Calculated properties

Mg2SeS in P4/nmm, 4 + 4 superlattice by PET-OMAD-S (machine-learned potential) -> cell volume per atom 19 Å³/atom
zinc-blende GaP in F-43m by PBEsol -> density ρ 4.165 g cm⁻³, ⟨dNN⟩ 2.354 Å, unit cell dimension a 5.435 Å, avg. distance from Ga to its 4 NNs 2.354 Å; vs observed: density 4.14 g/cm³, a = 5.45 Å (cubic, 298 K)
InAlGa2N2As2 in P3m1, #156, 1/1 SL by WC -> near-Fermi-level density of states (DOS, window half-width ≈ 0.4 eV) 0.216 states/eV per atom
Cd2PCl in P3m1, #156 by PBEsol -> E_form -0.3 eV per atom
K2TlInO2Se2 in Pmm2, 2 + 2 superlattice by PBE+D3(BJ) -> E_form -0.9 eV per atom
VMgAsP in P-3m1, #164, 4/4 SL by PET-OMat-S (machine-learned potential) -> modulus of rigidity (Hill average) 38.23 GPa, Young's modulus (Voigt–Reuss–Hill average) 100.2 GPa, VRH Poisson's ratio 0.311, polycrystalline longitudinal sound velocity 5.612 km/s, speed of sound (shear waves, polycrystal) 2.940 km/s, Debye temperature ΘD from the average sound velocity 380.8 K
CuAu-type InGaP2 by HSE06@PBE -> theoretical band gap Eg 1.5 eV; vs observed: Ga0.5In0.5P (alloy, F-43m): band gap 1.9 eV (298 K, direct, random alloy (disordered Ga/In))
Nb2CN in P-6m2, #187, 3/3 SL by r2SCAN -> cell volume per atom 11 Å³/atom
Cr2VNbTi2N6 in P-3m1, #164, 2/2 SL by PET-OMat-S (machine-learned potential) -> bulk modulus B0 257 GPa
HgZnSTe in P3m1, #156 by PET-OMat-S (machine-learned potential) -> modulus of rigidity (Hill average) 17.15 GPa, Young's modulus (Voigt–Reuss–Hill average) 45.65 GPa, elastic modulus C11 68.87 GPa, elastic modulus C12 34.90 GPa, elastic modulus C13 27.26 GPa, elastic modulus C33 89.03 GPa
Ba2ZrSnO6 in P4/mmm by PBE -> unit cell dimension a 5.939 Å, c-axis lattice parameter 4.231 Å, density ρ 6.460 g cm⁻³, ⟨dNN⟩ 2.275 Å, avg. distance from Ba to its 12 NNs 2.977 Å
hexagonal CdTe by GLLB-SC -> hole conductivity effective mass (directional harmonic mean) 0.226 m0; vs observed: CdTe (zincblende, F-43m): hole mass 0.66 m_e
Ge4SSeTe2 in Pm by LDA (remark: doubtful: it includes the strain energy of another functional's geometry) -> E_form -0.1 eV per atom
hafnium zirconium titanium germanide (HfZrTi2Ge4) in P2/m, #10, 2/2 SL by PBE (remark: doubtful: it includes the strain energy of another functional's geometry) -> E_form -0.5 eV per atom
cubic Laves phase V2Hf by PET-OMat-S (machine-learned potential) -> cell volume per atom 16 Å³/atom; vs observed: volume 16.80 Å³/atom (diffraction)
cobalt nickel phosphide (CoNiP2) in P-3m1, #164 by SevenNet-0 (machine-learned potential) -> E_form -0.5 eV per atom
VTeSe, 2D sheet, untwisted bilayer, Se facing a hollow of the other layer by PBE -> magnetization M 0.3 μB/atom
indium gallium telluride (InGaTe2), 2D sheet, 180°-twisted bilayer, Te-on-Te stacking by vdW-DF-cx (remark: doubtful) -> IP 5.0 eV
cesium rubidium selenide (CsRbSe) in P4/mmm, #123, 2/2 SL by PET-OMat-S (machine-learned potential) -> E_form -1.1 eV per atom
Ge2STe in Cm, #8 by PBEsol -> electron band mass 0.17 m0
barium silver arsenide (BaAgAs) in P63/mmc, #194 by PET-MAD-S 1.6 (machine-learned potential) -> bulk modulus B0 50 GPa
PtSSe, 2D sheet, parallel bilayer, Se-on-Se stacking by LDA (remark: doubtful) -> electron affinity 5.6 eV
Bi2Se2Te, 2D sheet by SevenNet-l3i5+D3(BJ) (machine-learned potential) -> E_form -0.2 eV per atom
VMoTe2Se2 in P3m1, #156 by rev-vdW-DF2 -> near-Fermi-level density of states (DOS, window half-width ≈ 0.4 eV) 0.362 states/eV per atom, degree of spin polarisation around EF -21.45 %, largest local spin magnetic moment μ_spin 0.780 Bohr magnetons